DFT results

intermetallic TmPtSn in P-62m by DFT-r2SCAN → average volume per atom 21.0 Å³ per atom
Li2BaHfSi2O8 in P312 by DFT-HSE06 → formation energy -2.82 eV per atom
MnFr2TeO6 in C2/m by r2SCAN+U → ρ 6.68 g/cm³, energy above the convex hull of competing phases 155 meV atom⁻¹
Cs2BaF4 (cesium barium fluoride) in Pnma by r2SCAN+rVV10 → computed energy band gap 5.24 eV
Na4Ra2SnAs4 (sodium radium tin arsenide) in P63cm by r2SCAN+rVV10 → average volume per atom 31.3 Å³ per atom
In2Na2GeS6 in Fdd2 by r2SCAN+rVV10 → ρ 3.27 g/cm³, energy above the convex hull of competing phases 27 meV atom⁻¹, cohesive energy 3.63 eV per atom; vs observed: In2Na2GeS6 (monoclinic, Cc): density = 3.256 g/cm³ (from X-ray cell)
MnSe2O5 in Pbcn by r2SCAN+U → average volume per atom 14.4 Å³ per atom; vs observed: volume = 14.21 Å³/atom (diffraction)
Rb4OBr2 in I4/mmm by DD-r2SCANH with spin-orbit coupling → DD-r2SCANH minimum direct gap minus fundamental gap 0.00 eV
Rb2LuCl5 (rubidium lutetium chloride) in C2/m by DFT-PBE → ρ 3.34 g/cm³, energy above the convex hull of competing phases 7 meV atom⁻¹, cohesive energy 3.79 eV per atom
CePtAl4Si2 (cerium platinum aluminum silicide) in P4/mmm by DFT-r2SCAN → ρ 5.72 g/cm³, energy above the convex hull of competing phases -34 meV atom⁻¹, cohesive energy 4.86 eV per atom, N(E_F) 0.37 per eV per atom
K3BP2 in Immm, gap: HSE06 by the Bethe-Salpeter equation (on r2SCAN's bands) → BSE binding energy of the lowest singlet exciton 0.937 eV, energy of the first bright exciton relative to the lowest singlet exciton 605 meV, total oscillator strength per unit volume of the lowest-energy bright exciton 2.19 per nm³, lowest bright exciton oscillator strength for optimally polarised light 6.6 per nm³, exciton singlet–triplet splitting 289.2 meV
LaMg2Ag in Fm-3m by DFT-r2SCAN → net magnetization 0.00 μB/atom
Pb3Mg3TeO14P2 in P321 by G0W0@r2SCAN, before the exciton → one-shot GW bandgap before subtracting the exciton binding energy 5.76 eV
KTiAs (potassium titanium arsenide) in P4/nmm, double counting: fixed, kelvin: 600 by PBEsol+DMFT at 600 K with a fixed double counting → magnetic-ion share of the DMFT DOS at the gap edge where that share is smaller (0 if gapless or if a wide band sets the gap) 0.0 %
BaSc2OF6 in Amm2 by DFT-r2SCAN → shear elastic modulus 45 GPa, Young's modulus (Y) 114 GPa
BiAgSCl2 in Cmcm by DFT-HSE06 → computed energy band gap 1.97 eV